PBE predicts that a (101̄0) thin film of tantalum hemicarbide (Ta₂C) (approximately 11 Å thick, with W on the outermost Ta sites) has a work function of 4.02 eV.

PET-OMAD-S (machine-learned potential) gives tungsten molybdenum aluminum nitride (WMo₂AlN₄) (Cm, #8) (remark: doubtful: it relaxed to a cell whose proportions differ from the given one's by over 8%) a volume of 11.7 Å³ per atom.

SevenNet-0 (machine-learned potential) predicts that the point defect v_{Al}⁰ (site 2 of 3) in indium gallium aluminum nitride (InGa₂Al₃N₆) (P3m1, #156) (supercell size: 36 atoms, reference: pure elements) has a formation energy of 8.03 eV.

PBE+D3(BJ) predicts that a sheet of 3R-TaS2 (R3m) (1 layer) has a work function of 5.92 eV. Experiment gives TaS2 (P63/mmc) a work function of 5.6 eV.